Calculated properties

Compound	Space group	System	Theory	Result	measured
BiTaSe4	-	two-dimensional crystal	DFT (LDA)	lattice constant a 3.697 Å; lattice constant b 6.864 Å; mean distance to the nearest neighbour 2.602 Å; height between the outermost atoms 3.171 Å; mean distance from Ta to its 6 nearest neighbours 2.569 Å	-
InI	No. 63	-	rev-vdW-DF2	lattice constant a 4.786 Å; lattice constant b 12.79 Å; lattice constant c 4.840 Å; density 5.420 g/cm³; mean distance to the nearest neighbour 3.253 Å; mean spacing of the layers 6.395 Å	a = 4.75, b = 12.76, c = 4.91 Å (diffraction, on the paper's own axes), density 5.32 g/cm³
Hg6S3Se2Te	P3m1	P substituting for S (site 3 of 3), 8.33% P	DFT (PBE)	lattice constant a 4.363 Å; lattice constant c 21.65 Å; mean distance from the doped site to its 4 nearest neighbours 2.491 Å; change in volume per atom -0.281 %	-
PdSeS	No. 14	-	rVV10	lattice constant a 5.769 Å; lattice constant b 5.849 Å; lattice constant c 7.490 Å	-